Simulation summary

Ga3P2As (space group P3m1) (-1.6% biaxial strain in the (0001) plane) was studied in GGA-PBEsol, where its volume equals 20 Å³/atom.

Mg₃VO₄ (space group Pm3̄m) was studied in vdW-DF-C09, where its volume equals 10 Å³/atom.

Within r²SCAN, Y2O3 (space group P-421c) (+2.4% biaxial strain in the (110) plane) is found to have a volume of 18 Å³/atom. Experimentally, unstrained Y2O3 (Ia-3) has a volume of 15.07 Å³/atom (298 K, diffraction).

PbGe₄Se₃Te₂ (space group R3m) was studied in LDA, where its volume equals 24 Å³/atom.